DFT results

1. Fe3Ge (space group Pm-3m), -2% uniaxial strain along [111]: r2SCAN+SOC average DOS within approximately ±0.2 eV of the Fermi level 0.389 states/eV per atom, highest spin moment of any atom 2.692 μB, max. abs. orbital moment on a single atom 0.051 μB; vs experiment: unstrained Fe3Ge (Pm-3m): ordered moment = 2.2 μB (for Fe, by magnetisation measurements)
2. WC-type TaC (space group P-6m2), +1.12% shear strain between [11-20] and [1-100]: r2SCAN average DOS within approximately ±0.2 eV of the Fermi level 0.794 states/eV per atom, mean Fermi speed 3.780 10⁵ m/s, strain energy per atom 0.836 meV/atom, shear stress σ_s 2.060 GPa
3. VP2 (space group C2/m): SG4 average DOS within approximately ±0.2 eV of the Fermi level 0.180 states/eV per atom
4. HfZrVN3 (space group P3m1): SCAN (remark: not the ground state; doubtful) average DOS within approximately ±0.2 eV of the Fermi level 0.500 states/eV per atom
5. Ga4Se3S2 (space group C2/m): BEEF-vdW average DOS within approximately ±0.2 eV of the Fermi level 0.215 states/eV per atom
6. TaNb3AsBi3 (space group Pmm2), -2.4% uniaxial strain along [010]: r2SCAN+SOC average DOS within approximately ±0.2 eV of the Fermi level 0.262 states/eV per atom
7. Nb3Au2 (space group I4/mmm), +2.4% biaxial strain in the (001) plane, other dimensions held: r2SCAN average DOS within approximately ±0.2 eV of the Fermi level 0.662 states/eV per atom, strain energy per atom 24.89 meV/atom, average in-plane stress (tensile positive) 8.801 GPa
8. LuCoIrGe2 (space group I-4m2): PBEsol+SOC average DOS within approximately ±0.2 eV of the Fermi level 0.439 states/eV per atom
9. Cr3Si-type Ti3Pt: rVV10 average DOS within approximately ±0.2 eV of the Fermi level 1.317 states/eV per atom
10. ZrNbSb (space group I4/mmm), +2% biaxial strain in the (100) plane, other dimensions held: LDA average DOS within approximately ±0.2 eV of the Fermi level 0.610 states/eV per atom
11. Si5CGe4 (space group I-4m2): vdW-DF3-opt2 average DOS within approximately ±0.2 eV of the Fermi level 0.050 states/eV per atom
12. CuSiAsSe (space group R3m): PBEsol average DOS within approximately ±0.2 eV of the Fermi level 0.117 states/eV per atom, VRH shear modulus G 31.94 GPa, Hill-averaged Young's modulus 84.41 GPa, elastic stiffness coefficient c11 119.3 GPa, elastic stiffness coefficient c12 65.42 GPa, elastic stiffness coefficient c13 47.68 GPa
13. LaAgCuGa3 (space group P-6m2): PBEsol average DOS within approximately ±0.2 eV of the Fermi level 0.307 states/eV per atom, direction-averaged Drude plasma frequency 5.124 eV, Drude plasma frequency for light polarized in the basal plane 5.177 eV, Drude plasma frequency for light polarized along c 5.017 eV, orientation-averaged ρλ product 14.49 10⁻¹⁶ Ω m², ρ_0λ within the basal plane 14.08 10⁻¹⁶ Ω m²
14. Ti2AlC MAX phase: LDA average DOS within approximately ±0.2 eV of the Fermi level 0.331 states/eV per atom
15. HfVSe2Te2 (space group P2/m): HSE06+D3(BJ) average DOS within approximately ±0.2 eV of the Fermi level 0.202 states/eV per atom, spin polarization near the Fermi level 24.44 %, highest spin moment of any atom 1.922 μB
16. LaAg2Al3 (space group P6/mmm): WC average DOS within approximately ±0.2 eV of the Fermi level 0.312 states/eV per atom
17. PdNi2Sn4 (space group R-3m): r2SCAN average DOS within approximately ±0.2 eV of the Fermi level 0.327 states/eV per atom
18. RbReCl6 (space group R-3), on the lattice of CsReCl6: MS-B86bl average DOS within approximately ±0.2 eV of the Fermi level 0.642 states/eV per atom, spin polarization near the Fermi level 100 %, highest spin moment of any atom 1.634 μB
19. PdPtNi2GeSi (space group P4mm), -2.4% uniaxial strain along [110]: rVV10 average DOS within approximately ±0.2 eV of the Fermi level 0.223 states/eV per atom, strain energy per atom 5.177 meV/atom, uniaxial normal stress (compression negative) -5.053 GPa
20. Pd5Sn (space group C2/m), +1.5% biaxial strain in the (010) plane: r2SCAN+SOC average DOS within approximately ±0.2 eV of the Fermi level 0.636 states/eV per atom
21. Ti6PdCd (space group Pm-3): rVV10 average DOS within approximately ±0.2 eV of the Fermi level 1.441 states/eV per atom
22. A15 Ta3Au: rMS-RPBEl average DOS within approximately ±0.2 eV of the Fermi level 1.454 states/eV per atom
23. TaCoPtZn (space group I-4m2): vdW-DF average DOS within approximately ±0.2 eV of the Fermi level 0.589 states/eV per atom, mean Fermi speed 2.029 10⁵ m/s
24. FeGa (space group Cmcm): WC (remark: not the ground state) average DOS within approximately ±0.2 eV of the Fermi level 0.856 states/eV per atom, mean Fermi speed 2.783 10⁵ m/s, spin polarization near the Fermi level -51.51 %, highest spin moment of any atom 2.002 μB